[r2SCAN] LaAgGeTe3 (space group P21/m), neutral Te-on-Ge antisite, 24-atom cell: theoretical widest DOS gap near the Fermi level EF = 0.486 eV, theoretical E_gap (HOMO-LUMO) = 0.486 eV
[HSE06] CsIO3 (space group Pmn21), Ge substituting for I (GeI), 1 in 6: theoretical widest DOS gap near the Fermi level EF = 3.341 eV, theoretical E_gap (HOMO-LUMO) = 1.531 eV, net spin magnetic moment per cell = 1 Bohr magnetons, largest local spin magnetic moment μ_spin = 0.370 Bohr magnetons [experiment: undoped CsIO3 (R3m): band gap = 4.2 eV (powder)]
[HSE06] PbZrO3 (space group Pbam): theoretical widest DOS gap near the Fermi level EF = 3.919 eV, theoretical E_gap (HOMO-LUMO) = 3.919 eV
[r2SCAN] spinel Ni2GeO4, Cu substituting for Ge (CuGe), 1 in 8 (remark: doubtful): theoretical widest DOS gap near the Fermi level EF = 1.570 eV, theoretical E_gap (HOMO-LUMO) = 0.056 eV
[HSE06] MgZn3S2Te2 (space group Pm), neutral Mg-on-Zn antisite (site 1 of 3), 32-atom cell: theoretical widest DOS gap near the Fermi level EF = 1.734 eV, theoretical E_gap (HOMO-LUMO) = 1.734 eV
[HSE06] MnMg5S6 (space group C2/m), neutral missing Mg atom (VMg) (site 2 of 3), 36-atom cell: theoretical widest DOS gap near the Fermi level EF = 1.912 eV, theoretical E_gap (HOMO-LUMO) = 0.803 eV, net spin magnetic moment per cell = 13 Bohr magnetons, largest local spin magnetic moment μ_spin = 4.570 Bohr magnetons
[HSE06] Zn2Cd5S6Se (space group R3m), neutral Zn-on-Cd antisite (ZnCd) (site 3 of 5), 42-atom cell: theoretical widest DOS gap near the Fermi level EF = 2.118 eV, theoretical E_gap (HOMO-LUMO) = 2.118 eV
[HSE06] Pb5GaSTe5 (space group P1), far pair: theoretical widest DOS gap near the Fermi level EF = 0.910 eV, theoretical E_gap (HOMO-LUMO) = 0.910 eV
[r2SCAN+rVV10] CoI2O6 (space group P21), P substituting for O (PO) (site 1 of 6), 1 in 24: theoretical widest DOS gap near the Fermi level EF = 0.562 eV, theoretical E_gap (HOMO-LUMO) = 0.562 eV [experiment: undoped CoI2O6 (P21): band gap = 3.7 eV (powder, optical absorption edge)]
[PBE0] zinc-blende BeS (space group F-43m): theoretical widest DOS gap near the Fermi level EF = 4.793 eV, theoretical E_gap (HOMO-LUMO) = 4.793 eV [experiment: band gap = 5.5 eV]
[AM05] Li4SeO5 (space group C2/c), Nb substituting for Se (NbSe), 1 in 4 (remark: doubtful: the moment doesn't fit the electron count, so bands are partly filled on this k-mesh): theoretical widest DOS gap near the Fermi level EF = 2.948 eV, theoretical E_gap (HOMO-LUMO) = 0.000 eV
[rVV10] ordered MoS0.5Se1.5 (space group Pmm2), neutral missing S atom (VS), 48-atom cell: theoretical widest DOS gap near the Fermi level EF = 0.365 eV, theoretical E_gap (HOMO-LUMO) = 0.365 eV